First-principles data

| compound | symmetry | case | functional | remark | result | lab value |
|---|---|---|---|---|---|---|
| rock-salt niobium(IV) carbide | Fm-3m | strained +2.25% in shear between [110] and [001] | HISS | doubtful: the differences between the cells may be largely numerical noise or rounding | density of states N(E) averaged over approximately EF ± 0.2 eV 0.269 states/eV per atom; Fermi velocity averaged over the Fermi surface 10.95 10⁵ m/s | - |
| TaMoCo5Pt | P4/mmm | on the lattice of TaMoCo5Ni | MGGAC | - | density of states N(E) averaged over approximately EF ± 0.2 eV 0.356 states/eV per atom; spin polarisation near the Fermi level -12.23 %; largest on-site spin moment 0.669 μ_B | - |
| PdSiTi | P-62m | - | mBEEF | - | volume per atom 14.5 Å³/atom | - |
| GaMoPt | Cmmm | [100] axis strained uniaxially by +2% | HSE06 | doubtful: it relaxed to a cell whose proportions differ from the given one's by over 8% | volume per atom 15.2 Å³/atom | - |
| B4NP2Sb | P3m1 | - | HSE06 | - | calculated band gap 0.00 eV | - |
| MoOsTa2 | Fm-3m | (111) plane strained biaxially by +4.5%, remaining dimensions unchanged | PBEsol | - | density of states N(E) averaged over approximately EF ± 0.2 eV 0.273 states/eV per atom; Fermi velocity averaged over the Fermi surface 4.522 10⁵ m/s; energy relative to the unstrained structure 114.1 meV atom⁻¹; average in-plane stress (tensile positive) 23.13 GPa | - |
| AuClS2 | C2221 | - | rev-vdW-DF2 | - | formation energy -0.23 eV atom⁻¹ | - |
| CaCoGe2Ni | I-4m2 | (001)-plane biaxial strain: -3% | r²SCAN | - | density of states N(E) averaged over approximately EF ± 0.2 eV 0.447 states/eV per atom; spin polarisation near the Fermi level 23.81 %; largest on-site spin moment 0.908 μ_B | - |
| C12H14N4O6Hg | P-1 | in the unit cell of C12H14N4O6Zn | r2SCAN+D3(BJ) | doubtful | hole effective mass (harmonic mean over directions) 3.623 mₑ | - |
| Cd3Hg2Se6Zn | P3m1 | - | Stillinger-Weber (force field) | - | frequency of the lowest Γ-point optical mode (negative values denote imaginary frequencies) 26.86 cm^-1 | - |
| AgBiCa2Te4 | P2/m | - | r²SCAN | - | compression modulus 44 GPa | - |
| Hg2STe4Zn3 | R3m | - | PBEsol | without LO-TO splitting | highest Γ-point phonon frequency 260 cm^-1 | - |
| Co2IrNb | Fm-3m | - | LDA | - | volume per atom 12.6 Å³/atom | - |
| GaMn2Ta | P4/mmm | (001)-plane biaxial strain: +3.6% | PBEsol+SOC | - | magnetic moment per atom 0.49 μB per atom | - |
| CrN3TiV | P3m1 | - | LDA | - | magnetic moment per atom 0.28 μB per atom | - |
| epsilon-indium(II) selenide | - | +3.6% axial strain along [11-20] at fixed cross-section | HSE06+D3 | - | calculated band gap 0.92 eV | unstrained InSe (P-6m2): band gap = 1.31 eV (4 K, near-band-edge photoluminescence peak) |
| InSr | R-3m | CuPt-type input structure | r²SCAN | - | calculated band gap 0.00 eV | - |
| RuTi3 | Pm-3n | - | LDA | - | calculated band gap 0.00 eV | - |
| HfO8Zr3 | P422 | - | r²SCAN | - | volume per atom 11.1 Å³/atom | - |
| As2B5PSb2 | I-4m2 | - | WC | - | calculated band gap 0.55 eV | - |
| Hf3ZrO8 | P-1 | - | r²SCAN | - | volume per atom 9.9 Å³/atom | - |
| Co5Mo2Pt | Amm2 | - | MACE-MPA-0 (machine-learned potential) | - | frequency of the lowest Γ-point optical mode (negative values denote imaginary frequencies) 104.7 cm^-1 | - |
| Bi2GeSe4 | R-3m | - | PBEsol | - | unit-cell parameter a 3.859 Å; c-axis lattice parameter 40.10 Å; ρ_calc 7.769 g/cm³; average nearest-neighbor distance 2.782 Å; shortest Se–neighbor distance in the first coordination shell 2.674 Å; longest center-to-vertex distance in the Se coordination polyhedron 3.001 Å | - |
| Fe6Mn3Ni2Pd | P4/mmm | in the unit cell of Fe6Pt3PdNi2 | HSE06 | - | density of states N(E) averaged over approximately EF ± 0.4 eV 0.436 states/eV per atom; spin polarisation near the Fermi level -53.13 %; largest on-site spin moment 3.774 μ_B | - |